Formula; Symmetry; Case; Functional; Remark; Result; observed
MoAg; Cmmm, orthorhombic; +0.75% shear strain between [010] and [100]; PBE; -; calculated energy gap 0.00 eV; -
CoF₃; R3̄c, rhombohedral; -; r2SCAN; -; "mean density of states in a window of roughly ±0.2 eV centred on E_F 0.748 states/eV per atom; spin polarisation near the Fermi level -100 %; largest single-site spin moment (m_max) 3.143 μB"; ordered moment 4.4 μB (for Co, 4.2 K)
ScSbSeTe₂; P2₁/m, monoclinic; -4.5% biaxial strain in the (001) plane, other dimensions held; PBEsol; -; calculated energy gap 0.58 eV; -
PdTe2; P-3m1; at 8 GPa; PW91; -; average volume per atom 22.6 A^3/atom; PdTe2 (P-3m1) at ambient pressure: volume 23.90 Å³/atom (113 K, diffraction)
ordered Sn₀.₃₁₂₅Ge₀.₆₈₇₅; P3m1, trigonal; at 2 GPa; r2SCAN; -; "a-axis lattice constant 4.168 Å; c-axis lattice parameter 27.37 Å; calculated density 5.617 g/cc; avg. NN distance r_NN 2.502 Å; distance from tin to the closest atom in its first coordination shell 2.581 Å; longest Sn–neighbour distance in the first coordination sphere 2.808 Å"; -
CoPtCu₆; P6̄m2, hexagonal; +0.75% biaxial strain in the (0001) plane; PBE; -; total magnetic moment per atom 0.19 μB per atom; -
Sr₂Tl₂NP; Pmmm, orthorhombic; -; r2SCAN; -; E_form -0.18 eV atom⁻¹; -
VSnS₂Se₂; P3m1, trigonal; +1.6% biaxial strain in the (0001) plane, other dimensions held; r²SCAN+D3(BJ); -; total magnetic moment per atom 0.17 μB per atom; -
Y₂InVO₇; Cm, monoclinic; -; PET-OMat-S+D3(BJ) (machine-learned potential); without LO-TO splitting; ω_max(Γ) 911 cm^-1; -
Ni₂Ge; P6₃/mmc, hexagonal; on the lattice of Ni2In; revTPSS; -; calculated energy gap 0.00 eV; -
MgSc₂C₂; P6̄m2, hexagonal; +1% biaxial strain in the (0001) plane; PBE; -; strain perpendicular to the (0001) plane -0.239 %; -
NiWMoAl; F4̄3m, cubic; -; PBE; -; "calculated density 10.43 g/cc; avg. NN distance r_NN 2.664 Å; a-axis lattice constant 6.152 Å; average distance from the Ni site to its 8 nearest neighbors 2.664 Å"; -
Ni₄TiSiO₈; F4̄3m, cubic; -0.8% uniaxial strain along [001]; PBEsol; -; "calculated density 5.402 g/cc; avg. NN distance r_NN 1.820 Å; distance from oxygen to the closest atom in its first coordination shell 1.672 Å; longest O–neighbour distance in the first coordination sphere 2.002 Å; ⟨ε_⊥⟩ 0.276 %"; -
Gd₂Ni₁₂As₇; P6̄, hexagonal; -; PBE+U; -; total magnetic moment per atom 0.00 μB per atom; -
NbSn₂S₆; P3̄m1, trigonal; at 4 GPa; rVV10; without LO-TO splitting; ω_max(Γ) 365 cm^-1; -
ordered GaAs₀.₅Sb₀.₅; P3m1, trigonal; -; PET-OMat-S+D3(BJ) (machine-learned potential); -; K_0 56 GPa; -
InGaAlN₃; Cm, monoclinic; -; PET-OMAD-S+D3(BJ) (machine-learned potential); -; Debye temperature from elastic wave velocities 541.1 K; -
HfTi2SnS8; C2/m; -; PET-OMAD-S (machine-learned potential); -; softest optical mode frequency at q = 0 (negative if unstable) 57.66 cm^-1; -
SrMg; Pm3̄m, cubic; at 1 GPa; WC; -; "mean density of states in a window of roughly ±0.2 eV centred on E_F 0.868 states/eV per atom; ⟨v_F⟩ 4.657 10⁵ m/s"; -
SiC; Imm2, orthorhombic; -; PBE; -; mean density of states in a window of roughly ±0.2 eV centred on E_F 0.213 states/eV per atom; -
InC; P63mc; on the lattice of InN; r2SCAN; -; "avg. NN distance r_NN 2.156 Å; average distance from the C site to its 4 nearest neighbors 2.166 Å"; -
LuFe₆Ge₃Si₃; P6̄m2, hexagonal; +1.6% uniaxial strain along [0001]; MS2; -; "mean density of states in a window of roughly ±0.4 eV centred on E_F 0.500 states/eV per atom; spin polarisation near the Fermi level -27.04 %; largest single-site spin moment (m_max) 1.470 μB"; -
KAlF₄; I4̄m2, tetragonal; -; PBE; -; E_form -3.26 eV atom⁻¹; -
BeZnSi₂P₄; I4̄, tetragonal; at 4 GPa; PBE; doubtful; electron band mass 0.46 m₀; -